HSE06 hybrid DFT predicts that Ge3Si7 in R3m (+0.75% equibiaxial strain in (0001)) has a calculated smallest direct gap of 1.655 eV, an energy relative to the unstrained cell of 1.586 meV/atom and a mean in-plane stress, positive in tension of 1.603 GPa.
HSE12 predicts that PbSiO4 in P2221 has a calculated smallest direct gap of 3.541 eV.
HISS gives Al2B2P3As in P3m1 a calculated smallest direct gap of 1.461 eV.
HSE06 hybrid DFT gives AlIn3As4 in Pm a calculated smallest direct gap of 0.947 eV.
GLLB-SC gives Zn3PbSSe3 in Cm (constrained to the HgZn3SSe3 lattice) a calculated smallest direct gap of 2.447 eV.
Experiment gives SnS2 (CdI2 type (C6), P-3m1) a smallest direct gap of 2.88 eV (direct transition, optical absorption). HSEsol gives 4H-tin disulfide a calculated smallest direct gap of 2.297 eV.
HSE06 hybrid DFT predicts that Zn4HgSeTe4 in Cm (+0.75% equibiaxial strain in (001)) has a calculated smallest direct gap of 1.334 eV, an energy relative to the unstrained cell of 0.677 meV/atom and a mean in-plane stress, positive in tension of 0.496 GPa.
Experimentally, unstrained GaN (hexagonal, P63mc) has a band gap of 3.4 eV. HISS gives wurtzite gallium nitride in P63mc (strained +2.25% in shear between [11-20] and [1-100]) a calculated smallest direct gap of 3.982 eV.
B1WC gives SnZn6O8 in Fm-3m a calculated smallest direct gap of 2.559 eV.
r2SCAN meta-GGA gives Ga2S5 in I4/m a calculated smallest direct gap of 2.344 eV.
SCAN gives Na2CsAs in R-3m a calculated smallest direct gap of 0.447 eV.
HSE06 hybrid DFT predicts that Pb2Sb2O4BrCl in Amm2 has a calculated smallest direct gap of 2.837 eV.
In experiments on InAs (wurtzite, P63mc), the band gap is 0.48 eV (nanostructure, 10 K, polarized photocurrent spectroscopy). evGW0@r²SCAN gives wurtzite indium arsenide a calculated smallest direct gap of 0.355 eV.
As measured, unstrained MgO (Fm-3m) has a band gap of 7.8 eV (direct). GW (G0W0 from r²SCAN) predicts that MgO in Fm-3m (-0.8% uniaxial strain along [110]) has a calculated smallest direct gap of 7.786 eV.
r²SCAN+rVV10 gives PbZr3Ba4O12 in Im-3m a calculated smallest direct gap of 2.970 eV.
MGGAC predicts that Mg2PN3 in Cmc21 (+2% biaxial strain in the (100) plane) has a calculated smallest direct gap of 5.296 eV.